DFT results

[GGA-PBEsol] HfNiGe (F-43m), +1% biaxial strain in the (001) plane (remark: without LO-TO splitting): maximum zone-center phonon frequency (no LO-TO splitting) = 244 1/cm
[r²SCAN] PbGe7 (Amm2) (remark: without LO-TO splitting): maximum zone-center phonon frequency (no LO-TO splitting) = 267 1/cm
[rSCAN] fluorite MgF2, -1% uniaxial strain along [110] (remark: without LO-TO splitting): maximum zone-center phonon frequency (no LO-TO splitting) = 419 1/cm; vs observed: unstrained MgF2 (rutile, P42/mnm): highest zone-centre phonon 511.2 cm⁻¹ (single crystal, 300 K, Raman spectroscopy)
[PET-OMat-S (machine-learned potential)] In2Cu (Fm-3m) (remark: without LO-TO splitting): maximum zone-center phonon frequency (no LO-TO splitting) = 139 1/cm
[optB86b-vdW] WS2 (P63/mmc) (remark: without LO-TO splitting): maximum zone-center phonon frequency (no LO-TO splitting) = 433 1/cm; vs observed: highest zone-centre phonon 438.3 cm⁻¹ (powder, 300 K, infrared reflectance)
[PBEsol+D3] CdHgTe2 (P3m1), -2% uniaxial strain along [11-20] (remark: without LO-TO splitting): maximum zone-center phonon frequency (no LO-TO splitting) = 164 1/cm
[MACE-MPA-0 (machine-learned potential)] zinc-blende GaAs (F-43m), -3% biaxial strain in the (001) plane, other dimensions held (remark: without LO-TO splitting): maximum zone-center phonon frequency (no LO-TO splitting) = 269 1/cm; vs observed: unstrained GaAs (F-43m): highest zone-centre phonon 269 cm⁻¹ (far-infrared ellipsometry)
[GGA-PBEsol] MgCd2SeTe2 (Cm), +1.5% uniaxial strain along [010] (remark: without LO-TO splitting): maximum zone-center phonon frequency (no LO-TO splitting) = 277 1/cm
[PET-OMat-S (machine-learned potential)] NiB (P63/mmc) (remark: without LO-TO splitting): maximum zone-center phonon frequency (no LO-TO splitting) = 1106 1/cm
[DFT-LDA] Sn (P63/mmc) (remark: without LO-TO splitting): maximum zone-center phonon frequency (no LO-TO splitting) = 197 1/cm; vs observed: Sn (β-Sn, I41/amd): highest zone-centre phonon 132.5 cm⁻¹ (Γ5 mode, neutron scattering)
[r²SCAN] Sn2Si (P3m1) (remark: without LO-TO splitting): maximum zone-center phonon frequency (no LO-TO splitting) = 335 1/cm
[GGA-PBE] LiGaO2 (Cmmm) (remark: without LO-TO splitting): maximum zone-center phonon frequency (no LO-TO splitting) = 627 1/cm